r²SCAN gives orthorhombic Li1 Sn3 (space group Cmce, orthorhombic) an atomic volume of 24.3 Å^3/atom.

rev-vdW-DF2 gives monoclinic Ag1 C1 N1 O1 (space group P2₁/m, monoclinic) an atomic volume of 15.3 Å^3/atom. In the lab, it shows a volume of 14.89 Å³/atom (diffraction).

r2SCAN+rVV10 gives tetragonal As1 Te3 Y2 (space group P4̄m2, tetragonal) an atomic volume of 26.7 Å^3/atom.

r²SCAN gives tetragonal Ca1 Ge3 Mg4 (space group P4/mmm, tetragonal) an atomic volume of 21.9 Å^3/atom.

r2SCAN+rVV10 predicts that M-YTaO₄ has an atomic volume of 12.1 Å^3/atom. As measured, YTaO4 (P2/c) has a volume of 12.21 Å³/atom (diffraction).

GGA-PBE predicts that tetragonal Au3 Be1 Sr1 (space group P4mm, tetragonal) has an atomic volume of 20.4 Å^3/atom.

r²SCAN gives tetragonal Ga1 Na1 Se2 (space group I4̄2d, tetragonal) an atomic volume of 26.4 Å^3/atom.

r²SCAN gives Zr2Re4Os3 (space group Immm) an atomic volume of 15.9 Å^3/atom.

vdW-DF-cx predicts that tetragonal F5 Sb1 Tl2 (space group I4mm, tetragonal) has an atomic volume of 20.1 Å^3/atom.

GGA-PBE gives PtSnSe (space group Pca21) an atomic volume of 21.5 Å^3/atom.

r²SCAN predicts that tetragonal H4 Li2 Mg1 (space group I4/mmm, tetragonal) has an atomic volume of 9.5 Å^3/atom.

r2SCAN+rVV10 gives orthorhombic Cl1 I3 Zr2 (space group Pmn2₁, orthorhombic) an atomic volume of 30.2 Å^3/atom.

GGA-PBE gives cubic In3 Se4 V1 (space group I4̄3m, cubic) an atomic volume of 29.0 Å^3/atom.

r²SCAN gives hexagonal Co1 Ge1 (space group P6̄2m, hexagonal) an atomic volume of 13.5 Å^3/atom.

r²SCAN predicts that tetragonal S5 Y4 (space group I4/m, tetragonal) has an atomic volume of 23.2 Å^3/atom.

optB86b-vdW predicts that 1T-TaSe₂ (space group P3̄m1, trigonal) has an atomic volume of 21.8 Å^3/atom. When TaSe2 (P63/mmc) is measured, the volume is 21.75 Å³/atom (diffraction).

r²SCAN gives tetragonal Li4 O5 U1 (space group I4/m, tetragonal) an atomic volume of 9.9 Å^3/atom.

r²SCAN gives ThIrSi (space group P63/mmc) an atomic volume of 20.8 Å^3/atom.

r2SCAN+rVV10 gives tetragonal Al1 Cs1 Te2 (space group I4̄m2, tetragonal) an atomic volume of 36.0 Å^3/atom.

r2SCAN+rVV10 gives CsTlSeS2 (space group Cc) an atomic volume of 30.0 Å^3/atom.

r²SCAN predicts that rhombohedral As2 Na1 Sn1 Zn4 (space group R3̄m, rhombohedral) has an atomic volume of 21.2 Å^3/atom.

r²SCAN predicts that trigonal Ga3 Mg5 (space group P3̄1m, trigonal) has an atomic volume of 21.3 Å^3/atom.

r2SCAN+rVV10 gives SrZn5 (space group P6/mmm) an atomic volume of 17.9 Å^3/atom. When SrZn5 (Pnma) is measured, the volume is 19.59 Å³/atom (diffraction).

GGA-PBEsol gives tetragonal Ga1 N4 Ra1 Re1 (space group I4̄, tetragonal) an atomic volume of 18.5 Å^3/atom.

r2SCAN+rVV10 gives rhombohedral Cd3 F6 Mg1 (space group R32, rhombohedral) an atomic volume of 15.6 Å^3/atom.

r²SCAN predicts that tetragonal Al2 Pt5 Sc1 (space group I4/mmm, tetragonal) has an atomic volume of 15.1 Å^3/atom.

r²SCAN gives cubic Ge3 Nb12 Sb1 (space group Fm3̄, cubic) an atomic volume of 17.4 Å^3/atom.

r2SCAN+rVV10 gives monoclinic Br1 I1 Nb1 O1 (space group C2, monoclinic) an atomic volume of 24.9 Å^3/atom.

r²SCAN gives hexagonal B3 O6 Y1 (space group P6̄c2, hexagonal) an atomic volume of 15.7 Å^3/atom.

LDA gives Be2VO3F3 (space group C2) an atomic volume of 12.3 Å^3/atom.

r2SCAN+rVV10 gives Zn2Br7Cl (space group C2/c) an atomic volume of 31.1 Å^3/atom.

r2SCAN+rVV10 predicts that cubic CsGeI₃ (space group Pm3̄m, cubic) has an atomic volume of 40.6 Å^3/atom. Experimentally, CsGeI3 (R3m) has a volume of 42.79 Å³/atom (293 K, diffraction).